Simulation summary

PBE predicts that tetragonal ordered Ba₀.₅Ca₀.₅TiO₃ (P4/mmm) (remark: doubtful: it includes the strain energy of another functional's geometry) has a formation energy per atom of -3.30 eV per atom.

MACE-MPA-0 (machine-learned potential) predicts that rhombohedral ordered Ge₀.₂₅Si₀.₇₅O₂ (R3m) has a formation energy per atom of -2.64 eV per atom.

LDA gives MgZn3O4 (R3m) a formation energy per atom of -1.91 eV per atom.

PET-OMat-S (machine-learned potential) predicts that rhombohedral C₂Si₃ (R3m) has a formation energy per atom of 0.46 eV per atom.

PET-MAD-S 1.6 (machine-learned potential) gives hexagonal ordered Ge₀.₅Sn₀.₅Se₀.₅Te₀.₅ (P6̄m2) (remark: doubtful: it includes the strain energy of another functional's geometry) a formation energy per atom of -0.15 eV per atom.

TPSS predicts that monoclinic Ni₃GeSi₂ (Pm) (remark: doubtful: it includes the strain energy of another functional's geometry) has a formation energy per atom of -0.40 eV per atom.

LDA predicts that monoclinic ordered AgInS₀.₅Se₁.₅ (C2) has a formation energy per atom of -0.39 eV per atom.

PBEsol gives HfSi5Ge5C (Cm) a formation energy per atom of 0.10 eV per atom.

r2SCAN+rVV10 predicts that rhombohedral Co₃NiAl₄ (R3) (remark: doubtful: it includes the strain energy of another functional's geometry) has a formation energy per atom of -0.41 eV per atom.

LAK predicts that rhombohedral LaYAl₂O₆ (R32) (remark: doubtful: it includes the strain energy of another functional's geometry) has a formation energy per atom of -3.63 eV per atom.

PBE predicts that monoclinic K₂SnCSiO₇ (P2₁/m) (remark: doubtful: it includes the strain energy of another functional's geometry) has a formation energy per atom of -1.89 eV per atom.

PBEsol gives tetragonal WVSi₄ (I4₁/amd) a formation energy per atom of -0.50 eV per atom.

LDA gives B2 TiCu (remark: doubtful: it includes the strain energy of another functional's geometry) a formation energy per atom of -0.01 eV per atom. In experiments on TiCu (P4/nmm), the formation enthalpy is -22.25 kJ/mol (calorimetry).

PBE+D3(BJ) gives rhombohedral ordered In₀.₅Ga₀.₅S₀.₅Se₀.₅ (R3m) a formation energy per atom of -0.53 eV per atom.

SCAN predicts that monoclinic Co₃NiC₂ (Pm) (remark: doubtful: it includes the strain energy of another functional's geometry) has a formation energy per atom of 0.19 eV per atom.

PBEsol gives orthorhombic Ag₃Cu₃Al₂ (Pmm2) (remark: doubtful: it includes the strain energy of another functional's geometry) a formation energy per atom of -0.07 eV per atom.